monoclinic ZnAs₂, using the r²SCAN-relaxed structure
functional: DD-RSH-CAM with spin-orbit coupling
computed VBM–CBM gap: 0.91 eV
lab value: band gap 0.98 eV (300 K, exciton line in transmission plus binding energy)

BaMn2Sb2 (I4/mmm)
functional: rVV10
computed VBM–CBM gap: 0.14 eV
lab value: band gap 0.41 eV (tetragonal ThCr2Si2-type, four-probe electrical resistivity)